Computed values

## RbTbS2 in R-3m, No. 166
r²SCAN+rVV10 results
remark: 4f levels left out
gap slope with pressure: -44.5 meV/GPa
calculated gap slope with log volume: 2.18 eV
calculated least direct gap slope with log volume: 2.36 eV
hydrostatic bulk modulus: 48.9 GPa

## CaSe2O5 in Pbca, No. 61
r2SCAN meta-GGA results
gap slope with pressure: -63.4 meV/GPa
calculated gap slope with log volume: 2.06 eV
calculated least direct gap slope with log volume: 2.03 eV
hydrostatic bulk modulus: 32.4 GPa

## MgRuO4 in P2/c
r2SCAN meta-GGA results
gap slope with pressure: -6.1 meV/GPa
calculated gap slope with log volume: 0.88 eV
calculated least direct gap slope with log volume: 1.03 eV
log moment slope with log volume: 0.44
hydrostatic bulk modulus: 144 GPa

## CaCo2(P2O7)2 in P1, No. 1
r²SCAN+U results
gap slope with pressure: 32.0 meV/GPa
calculated gap slope with log volume: -2.56 eV
calculated least direct gap slope with log volume: -2.56 eV
log moment slope with log volume: -0.02
hydrostatic bulk modulus: 80.1 GPa

## Sb3AsTe6 in P21/m, No. 11
r²SCAN+rVV10 results
gap slope with pressure: 33.1 meV/GPa
calculated gap slope with log volume: -0.74 eV
calculated least direct gap slope with log volume: 0.38 eV
hydrostatic bulk modulus: 22.4 GPa

## Ba2HfTiO6 in Fm-3m, No. 225
r2SCAN meta-GGA results
gap slope with pressure: 18.6 meV/GPa
calculated gap slope with log volume: -3.27 eV
calculated least direct gap slope with log volume: -3.27 eV
hydrostatic bulk modulus: 176 GPa

## C18H34CoN4O14 in P-1, No. 2
r²SCAN+rVV10 results
gap slope with pressure: -27.1 meV/GPa
calculated gap slope with log volume: 0.44 eV
calculated least direct gap slope with log volume: 0.43 eV
hydrostatic bulk modulus: 16.2 GPa

## Cs2PtF6 in Fm-3m, No. 225
r2SCAN meta-GGA results
gap slope with pressure: -23.0 meV/GPa
calculated gap slope with log volume: 0.40 eV
calculated least direct gap slope with log volume: 0.24 eV
hydrostatic bulk modulus: 17.2 GPa

## C13H18Cl2FeN4O in P1, No. 1
r²SCAN+rVV10 results
gap slope with pressure: 3.0 meV/GPa
calculated gap slope with log volume: -0.04 eV
calculated least direct gap slope with log volume: -0.03 eV
log moment slope with log volume: -0.01
hydrostatic bulk modulus: 14.6 GPa

## La2BiInO7 in Imma, No. 74
r2SCAN meta-GGA results
gap slope with pressure: 29.8 meV/GPa
calculated gap slope with log volume: -4.51 eV
calculated least direct gap slope with log volume: -4.51 eV
hydrostatic bulk modulus: 151 GPa

## ordered Ba0.5Ca0.5S in R-3m, No. 166
r²SCAN+rVV10 results
gap slope with pressure: -41.1 meV/GPa
calculated gap slope with log volume: 2.18 eV
calculated least direct gap slope with log volume: 2.08 eV
hydrostatic bulk modulus: 53.2 GPa

## CrSi4O10 in P-1, No. 2
r²SCAN+U results
gap slope with pressure: 79.7 meV/GPa
calculated gap slope with log volume: -2.69 eV
log moment slope with log volume: 0.07
hydrostatic bulk modulus: 33.7 GPa

## PdSeO3 in P21/m, No. 11
r²SCAN+rVV10 results
gap slope with pressure: 20.1 meV/GPa
calculated gap slope with log volume: -0.58 eV
calculated least direct gap slope with log volume: -1.44 eV
hydrostatic bulk modulus: 28.8 GPa

## Ca3AsCl3 in Pm-3m, No. 221
r²SCAN+rVV10 results
gap slope with pressure: -53.6 meV/GPa
calculated gap slope with log volume: 2.31 eV
calculated least direct gap slope with log volume: 2.31 eV
hydrostatic bulk modulus: 43.1 GPa

## SbSeS5 in P1, No. 1
r²SCAN+rVV10 results
gap slope with pressure: -250 meV/GPa
calculated gap slope with log volume: 2.20 eV
calculated least direct gap slope with log volume: 1.95 eV
hydrostatic bulk modulus: 8.8 GPa

## C6H6N2O3 in P-1, No. 2
r²SCAN+rVV10 results
gap slope with pressure: -103 meV/GPa
calculated gap slope with log volume: 1.56 eV
calculated least direct gap slope with log volume: 1.28 eV
hydrostatic bulk modulus: 15.1 GPa

## Al4SiC4 in P63mc
r2SCAN meta-GGA results
gap slope with pressure: -0.3 meV/GPa
calculated gap slope with log volume: 0.06 eV
calculated least direct gap slope with log volume: 0.10 eV
hydrostatic bulk modulus: 180 GPa
lab value: bulk modulus 182 GPa (powder, 295 K, energy-dispersive synchrotron X-ray diffraction to 6 GPa)

## PrBi2O4Cl in P4/mmm, No. 123
r2SCAN meta-GGA results
remark: 4f levels left out
gap slope with pressure: -23.3 meV/GPa
calculated gap slope with log volume: 1.53 eV
calculated least direct gap slope with log volume: 2.63 eV
hydrostatic bulk modulus: 65.5 GPa

## CsSF5 in P21/m, No. 11
r2SCAN meta-GGA results
gap slope with pressure: -24.3 meV/GPa
calculated gap slope with log volume: 0.28 eV
calculated least direct gap slope with log volume: 0.43 eV
hydrostatic bulk modulus: 11.7 GPa

## Ba3CaRuO6 in R-3c, No. 167
r2SCAN meta-GGA results
gap slope with pressure: -7.5 meV/GPa
calculated gap slope with log volume: 0.78 eV
calculated least direct gap slope with log volume: 0.78 eV
log moment slope with log volume: 0.08
hydrostatic bulk modulus: 103 GPa

## SrIn(BF4)F2 in P1, No. 1
r²SCAN+rVV10 results
gap slope with pressure: 152 meV/GPa
calculated gap slope with log volume: -2.35 eV
calculated least direct gap slope with log volume: -2.66 eV
hydrostatic bulk modulus: 15.4 GPa

## CdAlSbSe in R3m, No. 160
r²SCAN+rVV10 results
gap slope with pressure: 44.5 meV/GPa
calculated gap slope with log volume: -2.44 eV
calculated least direct gap slope with log volume: -2.44 eV
hydrostatic bulk modulus: 54.8 GPa

## C8H12FeN2O4S in Pmc21
r²SCAN+rVV10 results
gap slope with pressure: -17.4 meV/GPa
calculated gap slope with log volume: 0.60 eV
calculated least direct gap slope with log volume: 0.60 eV
log moment slope with log volume: 0.01
hydrostatic bulk modulus: 34.4 GPa

## MnTe2S6 in C2/m, No. 12
r²SCAN+rVV10 results
gap slope with pressure: -52.2 meV/GPa
calculated gap slope with log volume: 1.24 eV
calculated least direct gap slope with log volume: 0.91 eV
log moment slope with log volume: 0.22
hydrostatic bulk modulus: 23.7 GPa

## InCr2VO6 in R3, No. 146
r²SCAN+U results
gap slope with pressure: -3.0 meV/GPa
calculated gap slope with log volume: 0.63 eV
calculated least direct gap slope with log volume: 0.51 eV
log moment slope with log volume: 0.23
hydrostatic bulk modulus: 212 GPa

## Sr2SnO4 in P42/ncm, No. 138
r2SCAN meta-GGA results
gap slope with pressure: 70.8 meV/GPa
calculated gap slope with log volume: -8.66 eV
calculated least direct gap slope with log volume: -8.66 eV
hydrostatic bulk modulus: 122 GPa
lab value: Sr2SnO4 (I4/mmm): bulk modulus 122 GPa (powder, synchrotron XRD in a diamond anvil cell)

## CaMn(BO3)2 in R-3
r²SCAN+U results
gap slope with pressure: 34.8 meV/GPa
calculated gap slope with log volume: -4.47 eV
calculated least direct gap slope with log volume: -4.69 eV
log moment slope with log volume: 0.39
hydrostatic bulk modulus: 128 GPa

## BaCoRuO5 in P-1, No. 2
r²SCAN+U results
gap slope with pressure: -1.8 meV/GPa
calculated gap slope with log volume: 0.14 eV
calculated least direct gap slope with log volume: -0.62 eV
log moment slope with log volume: 0.28
hydrostatic bulk modulus: 76.5 GPa

## zircon-type HfSiO4
r2SCAN meta-GGA results
gap slope with pressure: 24.7 meV/GPa
calculated gap slope with log volume: -5.82 eV
calculated least direct gap slope with log volume: -7.10 eV
hydrostatic bulk modulus: 235 GPa

## pyrite-type MgO2
r2SCAN meta-GGA results
gap slope with pressure: 25.1 meV/GPa
calculated gap slope with log volume: -3.58 eV
calculated least direct gap slope with log volume: -3.92 eV
hydrostatic bulk modulus: 143 GPa

## Ca3AgO4 in Cmmm, No. 65
r2SCAN meta-GGA results
gap slope with pressure: -3.6 meV/GPa
calculated gap slope with log volume: 0.40 eV
calculated least direct gap slope with log volume: -0.10 eV
log moment slope with log volume: 0.09
hydrostatic bulk modulus: 111 GPa

## AgMgGe2O6 in C2/c, No. 15
r2SCAN meta-GGA results
gap slope with pressure: -12.5 meV/GPa
calculated gap slope with log volume: 1.10 eV
calculated least direct gap slope with log volume: 1.53 eV
log moment slope with log volume: 0.16
hydrostatic bulk modulus: 88.0 GPa